[hybrid DFT (HSE06)] ZnBe4Te5 in I-4: computed energy band gap = 2.78 eV
[HSEsol] LiVO3 in R3c: computed energy band gap = 3.90 eV [measured: LiVO3 (C2/c): band gap = 3.1 eV (powder, 295 K, diffuse reflectance)]
[hybrid DFT (HSE06)] ZnHgSe2 in I-42d: computed energy band gap = 0.96 eV
[r²SCAN+U] V3Ir2CrO12 in Imm2: computed energy band gap = 0.98 eV
[hybrid DFT (HSE06)] Zn2BaAs2 in P-3m1: computed energy band gap = 0.95 eV [measured: Zn2BaAs2 (tetragonal ThCr2Si2-type (beta), I4/mmm): band gap = 0.23 eV (ceramic, four-probe dc conductivity)]
[DFT (r2SCAN)] Mg2La5N6 in P63/mmc: computed energy band gap = 0.00 eV
[DFT (r2SCAN)] Cu2CsSe2 in I4/mmm: computed energy band gap = 0.00 eV
[hybrid DFT (HSE06)] In5Ni3Zn2Li5O15 in Cm: computed energy band gap = 2.89 eV